DFT results

crystal, space group, system, functional, remark, result, experiment
CaNi2Si2, I4/mmm, "(100) surface plane, 4.0 Å thick", PET-OMat-S (machine-learned potential), -, surface energy γ 1.28 J/m2, -
B2 NiAl, -, "(110) surface plane, 6.1 Å thick", DFT (PBE), -, average nearest-neighbor distance ⟨dNN⟩ 2.463 angstrom; film thickness measured between the outermost atomic centers 4.246 angstrom; closest atom–atom distance 2.417 angstrom, -
PtAuSn6Ge2, P1, -, DFT (PBEsol), doubtful, average DOS within approximately ±0.4 eV of the Fermi level 0.399 states/eV per atom, -
Fe, Fm-3m, -, PET-OMat-S (machine-learned potential), -, volume per atom 10.3 Å3/atom, "Fe (Im-3m): volume = 11.78 Å³/atom (298 K, diffraction)"
Ta2O5, Pmmn, "(010) surface plane, 6.5 Å thick", DFT (PBEsol), -, electron affinity χ 3.78 eV, Ta2O5 (phase not stated): electron affinity = 3.3 eV
In2GaP3, P3m1, -, DFT-LDA, -, calculated minimum direct energy gap 0.444 eV, -
ordered Hf0.6Zr0.4N, R-3m, "N-site O (site 1 of 3), dopant: O, 20%", DFT-LDA, -, average DOS within approximately ±0.4 eV of the Fermi level 0.334 states/eV per atom, -
ordered Si2.5Ge0.5C2, Cm, "C-site B (site 3 of 4), 1 of 12 replaced", DFT (PBEsol), -, average DOS within approximately ±0.4 eV of the Fermi level 0.061 states/eV per atom, -
KNa2AsO4, I-42m, "As-site Si, 1 of 4 replaced", r2SCAN meta-GGA, -, calculated maximum bandgap in the neighbourhood of the Fermi energy 4.021 eV; calculated E_gap (HOMO-LUMO) 0.000 eV, -
GeSi3, P1, "neutral Ge vacancy (site 2 of 3), 24-atom cell, Si-rich", PET-OMAD-S (machine-learned potential), "doubtful: the cell, or its vacuum, may be too small for this result", ΔEf 2.80 eV, -
Ca2Mg4AsBi3, P3m1, "neutral antisite Mg on the Ca sublattice (6-fold site), 30 atoms/cell", r2SCAN meta-GGA, -, average nearest-neighbor outward relaxation at the defect site -0.088 angstrom; maximum change in position of a host atom 0.093 angstrom, -
KO3Br, R3m, "K-site Na, 1 of 7 replaced", HSE06@PBE, -, calculated maximum bandgap in the neighbourhood of the Fermi energy 5.012 eV; calculated E_gap (HOMO-LUMO) 5.012 eV, -
pyrochlore In2Si2O7, -, -, r2SCAN meta-GGA, -, formation energy per atom -2.40 eV/atom, -
TiPtNiAl3, Amm2, "(010) surface plane, 7.8 Å thick", r2SCAN meta-GGA, -, average DOS within approximately ±0.2 eV of the Fermi level 0.562 states/eV per atom, -
Ba2TiRuO6, Fm-3m, "Ta substituting for Ti, 1 in 4", BLYP, doubtful: it includes the strain energy of another functional's geometry, substitution energy E_sub -0.29 eV, -
Ga3Se2S, Cm, "sheet, 1 layer", PBEsol+D3(BJ), -, calculated minimum direct energy gap 2.193 eV, -
SrHfRu2Si2, P4mm, "neutral Si-on-Ru antisite, 24-atom cell, from the pure elements", revPBE, doubtful: it includes the strain energy of another functional's geometry, ΔEf 1.27 eV, -
Sc2AgGeN4, P-6m2, "Sc-site Mo, 1 of 8 replaced", DFT (PBEsol), -, unit-cell edge length a 3.590 angstrom; unit-cell edge length c 9.190 angstrom; average of the 5 shortest interatomic distances from the doping site 1.998 angstrom; change in average atomic volume 0.463 %, -
WPt3, I4/mmm, "W-site Re, dopant: Re, 11.1%", DFT (PBE), -, average DOS within approximately ±0.4 eV of the Fermi level 0.703 states/eV per atom, -
HfSSe, P21/m, "two-dimensional (2D) nanosheet, 1 layer thick", PBE+D3(BJ), -, directional harmonic mean hole mass ⟨1/mh*⟩⁻¹ 0.208 mₑ, -
hexagonal NiTe, -, "(11-20) surface plane, 6.0 Å thick", DFT-LDA, -, average DOS within approximately ±0.2 eV of the Fermi level 0.750 states/eV per atom, -
Hf4CN3, Cmmm, "N-site B (site 1 of 2), dopant: B, 8.33%", r2SCAN meta-GGA, -, average DOS within approximately ±0.4 eV of the Fermi level 0.225 states/eV per atom, -
Nb2Cr2CN, P4mm, "Nb-site W (next to 4 C and 1 N), 1 of 8 replaced", r2SCAN meta-GGA, -, substitution energy E_sub 1.13 eV, -
tetragonal perovskite SrZrO3, -, -, DFT (PBEsol), -, formation energy per atom -3.41 eV/atom, "SrZrO3 (Pnma): formation enthalpy = -422.6 kcal/mol, or -3.665 eV/atom (298 K)"